{"formula": "ZrIrGa5", "sg": "P4/mmm", "case": "(001) biaxial strain, ε = -1%", "xc": "PBEsol", "volume [Å³ per atom]": 16.6}
{"formula": "Cs2ZrClBr5", "sg": "I4mm", "xc": "OFR2", "volume [Å³ per atom]": 34.0}
{"formula": "Ni2GeSi", "sg": "P4/nmm", "case": "(001) biaxial strain, ε = -1.5%", "xc": "PBEsol", "volume [Å³ per atom]": 11.8}
{"formula": "molybdenum iron boride (Mo2FeB2)", "sg": "P4/mbm", "case": "(110) biaxial strain, ε = +2.4%", "xc": "r2SCAN+rVV10", "volume [Å³ per atom]": 10.8, "observed": "unstrained Mo2FeB2 (P4/mbm): volume = 10.60 Å³/atom (diffraction)"}